Simulation summary

r²SCAN gives LaMgZn10 (Pmmm, No. 47) an ε2^inter(0.5 eV) of 61, an ε2^inter(0.75 eV) of 48, an ε2^inter(1 eV) of 49, an ε2^inter(1.25 eV) of 41, an ε2^inter(1.5 eV) of 37 and an ε2^inter(2 eV) of 33.
r²SCAN gives the 99Ru nuclear gamma resonance (NGR) spectrum of CaRu2GeP (I4mm, No. 107) an isomeric shift of ruthenium referred to Ru metal of -0.45 mm/s, an e²qQ for Ru of 0.38 mm/s, a main component Vzz of the EFG tensor at Ru of 4.86 ×10²¹ V/m² and an EFG asymmetry (Ru) of 0.24.
r²SCAN+rVV10 predicts that Ag2CdSnTe3S (Cm, No. 8) has an elastic stiffness constant C46 of -0.3 GPa.
r²SCAN predicts that Y7Mg (Fm-3m, No. 225) has a R(450 nm) of 51 %, a R(550 nm) of 56 %, a R(633 nm) of 63 % and a R(650 nm) of 64 %.
r²SCAN gives Ni2RhCu5 (C2/m, No. 12) a mean atomic volume of 11.5 Å³/atom.
r²SCAN+rVV10 predicts that stannite Cu2HgSnTe4 has an ε2^inter(3 eV) of 12 and an ε2^inter(5 eV) of 8.0.
r²SCAN predicts that Zr2Mn3Si4 (P21/c) has an incompressibility of 119 GPa.
r²SCAN predicts that Ni3ZnN (Pm-3m) has an unscreened Drude plasma energy of 3.73 eV, a lowest plasmon frequency of 13.65 eV, a percentage of solar radiation absorbed by an opaque slab of 52 %, a visible light transmittance of a 10 nm film of 42 % and an interband ε2 averaged over 800–2500 nm of 18.
r²SCAN gives Ti4GaGe7 (I-4m2, No. 119) a formation enthalpy of -0.44 eV atom⁻¹.
r²SCAN predicts that BaSrAm2O6 (P21/m) has an absolute local spin moment on Am including SOC of 4.40 μ_B.
HSE06 predicts that V2OF7 (Cm, No. 8) has a calculated Eg (direct) of 3.58 eV.
r²SCAN shifted to the HSE06 gap predicts that RbAgInF6 (C2) has a direct optical absorption onset E_onset at 1 μm⁻¹ of 2.91 eV, a calculated onset–gap separation (E_onset − E_gap) of 0.04 eV, a direct optical absorption onset E_onset at 10 μm⁻¹ of 4.72 eV, an α at 589 nm (direct transitions only) of 0.00 per μm and a photovoltaic efficiency limit of a 0.5 μm film from direct optical transitions of 2.2 %.
r²SCAN predicts that MnAu3Zn4 (I4/mmm, No. 139) has an ε2^inter(3 eV) of 14 and an ε2^inter(5 eV) of 4.4.
r²SCAN+rVV10 predicts that K(O2)4 (P1) has a width of the fully spin-polarized energy window below the VBM of 1.10 eV and a spin splitting between the conduction band edges of 0.16 eV.
r²SCAN gives BeTe (F-43m, No. 216) a modulus of rigidity of 42.7 GPa, a Young modulus of 103 GPa, a Poisson's ratio of 0.21, a density ρ of 5.01 g cm⁻³, a K of 59.3 GPa and a universal elastic anisotropy index of 0.31. Experimentally, it has a density of 5.09 g/cm³ and a bulk modulus of 66.8 GPa (zinc blende (B3), powder, 300 K).
r²SCAN+rVV10 predicts that InBi2 (I4/mmm, No. 139) has a normalized first moment of the occupied Bi 6p projected density of states about EF of -2.61 eV.
r²SCAN gives CoPt3 (I4/mmm, No. 139) an elastic stiffness constant C11 of 326 GPa, an elastic stiffness constant C12 of 206 GPa, an elastic stiffness constant C13 of 196 GPa, an elastic stiffness constant C33 of 341 GPa, an elastic stiffness constant C44 of 115 GPa and an elastic stiffness constant C66 of 122 GPa.
r²SCAN predicts that HgB4O7 (Pmn21) has a mean Hg Bader volume of 17.2 Å3, a mean B Bader volume of 1.1 Å3 and a mean O Bader volume of 10.9 Å3.
r²SCAN+rVV10 gives C16H14CuIN2S3 (P-1) an elastic stiffness constant C11 of 20.4 GPa, an elastic stiffness constant C12 of 12.7 GPa, an elastic stiffness constant C13 of 10.0 GPa, an elastic stiffness constant C22 of 25.8 GPa, an elastic stiffness constant C23 of 9.1 GPa and an elastic stiffness constant C33 of 15.6 GPa.
r²SCAN+rVV10 predicts that Li2InI3 (C2/m, No. 12) has a per-atom electron population of the occupied In(5s) states of 1.9, an In 5s-band center vs. VBM (occupied states) of -2.60 eV, a per-atom electron population of the occupied In(5p) states of 1.0, a per-atom electron population of the occupied I(5p) states of 5.5 and an I 5p-band center vs. VBM (occupied states) of -1.86 eV.
r²SCAN+rVV10 shifted to the HSE06 gap predicts that KTlCu2Cl6 (R-3) has a refractive index for 589 nm light polarised normal to the c axis of 3.23 and a real part of the refractive index for E ∥ c at 589 nm of 2.38.
r²SCAN predicts that Ba6Mg23In (Fm-3m, No. 225) has a logarithmic volume derivative of the magnetic moment of 1.03 and a K of 26.5 GPa.
r²SCAN gives ScAg3 (Pmmn, No. 59) a mean Bader charge on scandium atoms of 1.61 e and a mean Bader charge on silver atoms of -0.54 e.
r²SCAN predicts that Mg5CrS6 (C2/m, No. 12) has a mean Mg Bader volume of 5.6 Å3, a mean Cr Bader volume of 11.4 Å3 and a mean S Bader volume of 28.4 Å3.
r²SCAN+U+rVV10 shifted to the HSE06 gap gives Na2Cr3Cl8 (C2/m, No. 12) a direct optical absorption onset E_onset at 1 μm⁻¹ of 3.31 eV, a calculated onset–gap separation (E_onset − E_gap) of 0.03 eV, a direct optical absorption onset E_onset at 10 μm⁻¹ of 6.10 eV, an α at 589 nm (direct transitions only) of 0.00 per μm and a photovoltaic efficiency limit of a 0.5 μm film from direct optical transitions of 1.1 %.
r²SCAN gives NaY3SiS7 (P63) a per-atom electron population of the occupied Y(4d) states of 1.7, a per-atom electron population of the occupied Si(3p) states of 2.2, a per-atom electron population of the occupied S(3p) states of 4.8 and a S 3p-band center vs. VBM (occupied states) of -2.10 eV.
r²SCAN gives Pb2PdO6 (Pnnm, No. 58) a hole effective mass along the b axis of 1.5 mₑ, a m*h,a of 3.5 mₑ and a hole effective mass along the c axis of 36 mₑ.
r²SCAN gives MnAu6Sn (C2/m, No. 12) a ħω_p of 5.81 eV, a √⟨v_F²⟩ of 8.71 ×10⁵ m/s, an interconnect figure of merit ρλ of 13.7 ×10⁻¹⁶ Ω m², a minimum plasma frequency of 5.37 eV, an ωp,max of 6.05 eV and a resistivity × MFP along the best axis of 12.6 ×10⁻¹⁶ Ω m².
r²SCAN+U+rVV10 shifted to the HSE06 gap predicts that K2TlVCl6 (P-1, No. 2) has a direct optical absorption onset E_onset at 1 μm⁻¹ of 2.90 eV, a calculated onset–gap separation (E_onset − E_gap) of 0.13 eV, a direct optical absorption onset E_onset at 10 μm⁻¹ of 4.45 eV, an α at 589 nm (direct transitions only) of 0.00 per μm and a photovoltaic efficiency limit of a 0.5 μm film from direct optical transitions of 4.3 %.
r²SCAN gives ScMn6Fe6 (Immm, No. 71) a minimum Fe–Fe interatomic distance of 2.38 Å, a minimum Mn–Mn interatomic distance of 2.46 Å, a minimum manganese–iron bond distance d_min of 2.50 Å and a minimum scandium–manganese bond distance d_min of 2.93 Å.
HSE06 predicts that SrRuGe (P4/nmm) has a calculated E_gap of 0.00 eV.
r²SCAN gives Ti2RhAl (I4/mmm, No. 139) a PDOS(EF) of titanium 3d orbitals per eV per atom of Ti of 0.66, a PDOS(EF) of rhodium 4d orbitals per eV per atom of Rh of 0.33 and a PDOS(EF) of aluminum 3p orbitals per eV per atom of Al of 0.20.